{"formula": "TaNb2Mo5", "sg": "I4/mmm", "case": "Hf substituting for Nb, 1 in 8", "xc": "PBEsol", "DOS near EF (about ±0.4 eV) [states/eV per atom]": 0.603}
{"formula": "LaAgOSe", "sg": "P4/nmm", "xc": "LDA", "calculated largest gap near EF [eV]": 1.041, "calculated energy gap between occupied and unoccupied states [eV]": 1.041}
{"formula": "RbTlClBr", "sg": "No. 123", "case": "neutral Rb interstitial, pure-element reservoirs, 32-atom supercell", "xc": "PBEsol", "formation energy E_f [eV]": 0.4}
{"formula": "In6GaAs2Sb5", "sg": "No. 160", "xc": "HSE06", "ΔEf [eV atom⁻¹]": -0.2}
{"formula": "Ba2Au3Si", "sg": "No. 25", "case": "neutral Si vacancy, pure-element reservoirs, 24-atom supercell", "xc": "TM", "remark": "doubtful: it includes the strain energy of another functional's geometry", "formation energy E_f [eV]": 0.8}
{"formula": "Cu2SbTe3", "sg": "No. 9", "xc": "HSE06", "DOS near EF (about ±0.4 eV) [states/eV per atom]": 0.434}
{"formula": "NiAgCu2Al6", "sg": "No. 8", "xc": "PBEsol", "ΔEf [eV atom⁻¹]": -0.3}
{"formula": "ZrSn3S6Se2", "sg": "No. 156", "case": "Se-site Te (next to 3 Zr), 1/6 substitution", "xc": "rVV10", "remark": "doubtful: the smearing may have much effect on the result", "calculated energy gap between occupied and unoccupied states [eV]": 0.024}
{"formula": "Ca4N2Se", "sg": "No. 63", "xc": "DD-RSH-CAM", "calculated largest gap near EF [eV]": 1.930, "calculated energy gap between occupied and unoccupied states [eV]": 1.930}
{"formula": "Ta3Mo", "sg": "No. 74", "case": "(001) surface plane, 9.2 Å thick film", "xc": "r²SCAN+SOC", "remark": "doubtful: it includes the strain energy of another functional's geometry", "surface energy [J/m²]": 2.7}
{"formula": "Hg6SeTe5", "sg": "P2", "case": "As substituting for Te (site 1 of 3), 1 in 10", "xc": "PET-OMAD-S (machine-learned potential)", "ΔE_sub [eV]": 0.7}
{"formula": "TbSeO3Cl", "sg": "No. 62", "xc": "HSE06", "calculated energy band gap [eV]": 5.4}
{"formula": "TaRhNiZn", "sg": "No. 119", "case": "Ta-site Ti, 1/8 substitution", "xc": "HSE06", "remark": "doubtful: the average over energy may be far from the value at the Fermi level itself, and can even change the other way", "DOS near EF (about ±0.4 eV) [states/eV per atom]": 0.196}
{"formula": "MgNi2SbO6", "sg": "No. 146", "case": "Ni-site Cd (site 2 of 2), 1/8 substitution", "xc": "HSE06", "DOS near EF (about ±0.4 eV) [states/eV per atom]": 0.063, "spin polarization near the Fermi level [%]": 100, "M_tot per cell [μ_B]": 10, "largest local magnetic moment (spin contribution) [μ_B]": 1.671}
{"formula": "ScIr2Ga4", "sg": "R-3m", "case": "(0001) surface, 13.8 Å film", "xc": "HSE06", "calculated energy band gap [eV]": 0.0}
{"formula": "Ta2Si (ditantalum silicide)", "sg": "No. 140", "case": "Si-site Nb, 1/8 substitution", "xc": "HSE06", "ΔE_sub [eV]": 4.2}
{"formula": "Sc9ZrAl2", "sg": "No. 123", "xc": "v2-sregTM", "DOS near EF (about ±0.4 eV) [states/eV per atom]": 1.317}
{"formula": "NiAs-type titanium(II) selenide", "sg": "No. 194", "case": "Se-site S, 1/18 substitution", "xc": "GFN1-xTB (tight binding)", "DOS near EF (about ±0.4 eV) [states/eV per atom]": 3.757}
{"formula": "Nb3Rh", "sg": "No. 223", "case": "Rh-site Mo, 1/8 substitution", "xc": "OFR2", "remark": "doubtful: it includes the strain energy of another functional's geometry", "ΔE_sub [eV]": 1.1}
{"formula": "RbAu3Se2", "sg": "No. 164", "xc": "vdW-DF", "V/N [Å^3/atom]": 31, "expt.": "volume = 28.17 Å³/atom (diffraction)"}
{"formula": "AgCu3", "sg": "Imma", "case": "(001) surface, 7.4 Å film", "xc": "HSE06", "calculated energy band gap [eV]": 0.0}
{"formula": "MgCuAs", "sg": "No. 186", "xc": "HSEsol", "calculated Eg (direct) [eV]": 0.394}
{"formula": "MoPt2Ge3", "sg": "Pmc21", "case": "neutral Pt vacancy (10-fold site), 24-atom cell", "xc": "HSE06", "DOS near EF (about ±0.4 eV) [states/eV per atom]": 0.216}
{"formula": "Ti2TaSi6", "sg": "No. 21", "case": "Ta-site Nb, 1/4 substitution", "xc": "rev-vdW-DF2", "remark": "doubtful: it includes the strain energy of another functional's geometry", "ΔE_sub [eV]": -0.2}
{"formula": "CrFe2Pd8", "sg": "No. 12", "xc": "HISS", "remark": "not the ground state", "net spin moment [μ_B/atom]": 1.1}
{"formula": "PuGe3", "sg": "Pm-3m", "case": "Si substituting for Ge, 8.33% Si", "xc": "PBEsol+SOC", "remark": "not the ground state", "DOS near EF (about ±0.4 eV) [states/eV per atom]": 1.227, "M_tot per cell [μ_B]": 15.88, "largest local magnetic moment (spin contribution) [μ_B]": 4.026, "largest magnitude of the atomic orbital moment μL [μ_B]": 1.929}
{"formula": "Re2SSe3", "sg": "P-1", "xc": "HSE06+D3", "calculated energy band gap [eV]": 1.8}
{"formula": "MgGa3", "sg": "I4/mmm", "case": "Li substituting for Ga (site 1 of 2), 16.7% Li", "xc": "r²SCAN+D4", "DOS near EF (about ±0.4 eV) [states/eV per atom]": 0.326}
{"formula": "hexagonal holmia", "case": "(0001) surface plane, 11.5 Å thick film", "xc": "PBEsol", "remark": "not the ground state", "calculated energy band gap [eV]": 0.0, "expt.": "bulk Ho2O3 (Ia-3): band gap = 5.3 eV"}
{"formula": "Y2Ta2C3", "sg": "No. 2", "case": "neutral C vacancy (next to 3 Ta and 3 Y), pure-element reservoirs, 35-atom supercell", "xc": "PBEsol", "formation energy E_f [eV]": 2.2}
{"formula": "Ir3Co", "sg": "Pmmm", "case": "Ru substituting for Co, 25% Ru", "xc": "PBEsol", "DOS near EF (about ±0.4 eV) [states/eV per atom]": 1.083, "spin polarization near the Fermi level [%]": -2.60, "M_tot per cell [μ_B]": 2.565, "largest local magnetic moment (spin contribution) [μ_B]": 1.171}
{"formula": "Hf4SiN3", "sg": "No. 194", "xc": "optB88-vdW", "remark": "doubtful: the k-mesh, or the interpolation on it, may be too coarse", "DOS near EF (about ±0.4 eV) [states/eV per atom]": 0.368}